Calculated properties

crystal & symmetry & case & method & remark & calculated smallest direct gap [eV] & measured \\
\hline
tetragonal Mg$_2$ZrTiO$_6$ & No. 87 & - & PBEsol & - & 2.587 & - \\
KLuS2 & R-3m & - & PBE0 & - & 5.057 & - \\
CdZn3S4 & Pm & - & WC & - & 1.651 & Cd0.25Zn0.75S (alloy, P63mc): band gap 3.2 eV (film, optical absorption) \\
trigonal AlInN$_2$ & No. 156 & - & HSE06 & - & 2.198 & Al0.5In0.5N (alloy, wurtzite, P63mc): optical gap 2.56 eV (film, sputtered on sapphire, degenerate n-type 10^20-10^21 cm-3, Burstein-Moss shifted) \\
InAl3B4N8 & Pmm2 & - & HSE06@PBE & - & 1.748 & - \\
cubic Mg$_2$Pb & No. 225 & P = 3 GPa & r2SCAN & - & 1.007 & - \\
trigonal TiZrS$_2$Se$_2$ & No. 156 & - & SCAN & doubtful: the gap is so narrow that the bands may be crossed or inverted & 0.366 & - \\
GeSe & - & 2D form & HSE06 & doubtful: the k-points may have missed a band edge, or a crossing of bands & 1.389 & - \\
monoclinic CdZn$_3$Se$_2$Te$_2$ & No. 6 & (001) biaxial strain, ε$_∥$ = +2.4%, ε$_⊥$ = 0 & HSE06@PBE & - & 1.308 & - \\
Ge2OF2 & C2/m & - & HSE06@PBE & - & 4.300 & - \\
monoclinic AlPO$_4$ & No. 4 & under biaxial strain of +1.5% in the (010) plane & PBE+D4 & - & 5.413 & - \\
tetragonal Sc$_4$AlGaN$_6$ & No. 129 & (100) biaxial strain, ε$_∥$ = +1.5%, ε$_⊥$ = 0 & PBEsol & - & 0.206 & - \\